{"formula": "Mo1 Se2", "sg": "C2/m", "xc": "rVV10", "bulk modulus [GPa]": 49, "measured": "Mo1 Se2 (2H, P63/mmc): bulk modulus = 45.7 GPa (high-pressure X-ray diffraction)"}
{"formula": "Co1 Cu3", "sg": "Pmmn", "xc": "EAM (force field)", "remark": "not the ground state", "bulk modulus [GPa]": 132}